DFT results

Compound  Symmetry  System  lab value  Theory  Remark  Result
Ag2ZnSiS4  I-4  -  -  HSE06  -  birefringence at 248 nm on HSE06's bands 0.118; refractive index at 248 nm on HSE06's bands 3.02
In2AsP  P-4m2  -  -  HSE06  -  electronic permittivity 10.36; lowest optical vibration at Γ 64 cm⁻¹; highest vibration at Γ, with the longitudinal shift 325 cm⁻¹
YPt2Ge  Pnma  -  -  r2SCAN  -  root-mean-square Fermi velocity 3.91 10⁵ m/s; plasma frequency along a 2.12 eV; plasma frequency along b 3.10 eV; plasma frequency along c 2.73 eV
Sc2MoGe2  P4/mbm  spin-unpolarized  -  r2SCAN  -  density 6.15 g/cm³; cohesive energy 4.94 eV/atom; states at Fermi level 0.579 per eV per atom
CdI2-type YbI2  P-3m1  -  -  r2SCAN  -  bulk modulus 9 GPa
RbSnP(11-20) slab  P63mc  -  -  r²SCAN+rVV10  -  surface energy 0.58 J/m²
PtGe2  Pnnm  wavelength: 633, thickness: 10  -  r²SCAN, for the best-conducting or the mean polarisation  above a zero of ε1 at 1.62 eV that is too damped to count  energy of the lowest plasmon for the best-conducting or the mean polarisation 17.55 eV
MgHfN2  R-3m  -  -  a fit to the RPA's screening (on r²SCAN's bands)  -  inverse range of the screening 1.44 Å⁻¹
HgMoO4  P2/c  -  -  r2SCAN  with spin-orbit coupling  energy above competing phases 44 meV/atom
K5ThF9  Cmc21  -  -  r²SCAN+rVV10  -  computed band gap 6.91 eV
Li2PdO3  C2/m  -  band gap = 2.29 eV (UV-vis diffuse reflectance)  HSE06  -  computed least direct gap 3.39 eV
Cs2Te  Pnma  -  -  HSEsol  -  net moment 0.00 μB per atom
ErIrGe2  Immm  -  -  r2SCAN  -  rise of the highest Raman-active line for 1% of linear compression 19.6 cm⁻¹
tetragonal AgGaS2  -  temperature: 300  thermal conductivity = 1.4 W/(m K) (chalcopyrite)  Boltzmann equation in the hybrid HSE06  -  mean lattice thermal conductivity at 300 K by the Boltzmann equation in HSE06 1.50 W/(m K); lattice thermal conductivity in its worst direction at 300 K by the Boltzmann equation in HSE06 1.41 W/(m K); ratio of the best direction's lattice thermal conductivity to the worst's at 300 K by the Boltzmann equation in HSE06 1.10; mean width of the phonons, as a share of their frequency, at 300 K by the Boltzmann equation in HSE06 3.48 %; share of the lattice thermal conductivity that is tunnelling between modes at 300 K by the Boltzmann equation in HSE06 7.53 %
ordered HgSe0.75S0.25(10-10) slab  P3221  -  -  r²SCAN+rVV10  -  surface energy 0.32 J/m²
Ba3V4O13  C2/c  -  -  r²SCANh  -  net moment 0.00 μB per atom
infinite-layer CaCuO2  -  -  -  r2SCAN  -  volume 11.6 Å³ per atom
RuIr4  I4/m  -  -  r2SCAN  -  net moment 0.00 μB per atom
Hg2Sn2Sb3As  C2  -  -  Boltzmann equation in r²SCAN+rVV10  -  share of the lattice thermal conductivity that is tunnelling between modes at 300 K by the Boltzmann equation in r2SCAN 8.02 %; mean width of the phonons, as a share of their frequency, at 300 K by the Boltzmann equation in r2SCAN 3.22 %
YPdAl  Pnma  -  -  r2SCAN  -  energy of formation -0.92 eV per atom
MnFeCo2  P4/mmm  -  -  r2SCAN  -  largest atomic moment 3.12 μB; magnetisation 2.30 T; size of the spin polarisation at Fermi level 46 %; lead of parallel spins over the best other order 191 meV per magnetic atom
HfRhSi  Pnma  (001) surface  -  r2SCAN  -  surface energy 2.39 J/m²
V2C  P-31m  -  V2C (hexagonal, P63/mmc): density = 5.75 g/cm³ (theoretical)  r2SCAN  -  density 5.84 g/cm³; energy above competing phases 14 meV/atom; cohesive energy 6.21 eV/atom; states at Fermi level 0.43 per eV per atom
rutile GeO2  P42/mnm  -  -  r²SCAN, without spin-orbit coupling, over all directions  -  mean electron mass 0.27 electron masses
Bi4O7  P-1  -  -  HSEsol  -  energy of formation -1.08 eV per atom
BaAg4Te3(011) slab  Cmcm  -  -  r²SCAN+rVV10  perhaps lowered by a distortion  surface energy 0.39 J/m²
Hf2CuSi4  Cmcm  -  -  r2SCAN  -  computed band gap 0.00 eV
ScTe5  P-1  -  -  HSE06  -  computed least direct gap 0.72 eV
MnFeSn  P-3m1  -  -  r2SCAN  -  shear modulus 41 GPa; Young's modulus 109 GPa
GaAlTe3  Cc  -  -  r2SCAN  -  density 4.91 g/cm³; energy above competing phases 7 meV/atom; cohesive energy 3.12 eV/atom
K2Cr3Te6  C2/m  -  -  r²SCAN+rVV10  -  contrast of the reflectance between polarisations at 633 nm 10 points; mean ε2 of the transitions between bands from 800 to 2500 nm 3.8; mean absorption of a small sphere in water from 700 to 1350 nm 4.3 μm² per μm³; mean absorption of a small sphere in water from 400 to 700 nm 12.7 μm² per μm³
GdH2Br  R-3m  temperature: 300, mass of: H, mass: 19.0  -  Boltzmann equation in r²SCAN+U+rVV10, with H's mass set to 19  without scattering by spins  lattice thermal conductivity along b at 300 K by the Boltzmann equation in r2SCAN+U, with one element's mass changed 6.10 W/(m K); lattice thermal conductivity along c at 300 K by the Boltzmann equation in r2SCAN+U, with one element's mass changed 1.36 W/(m K)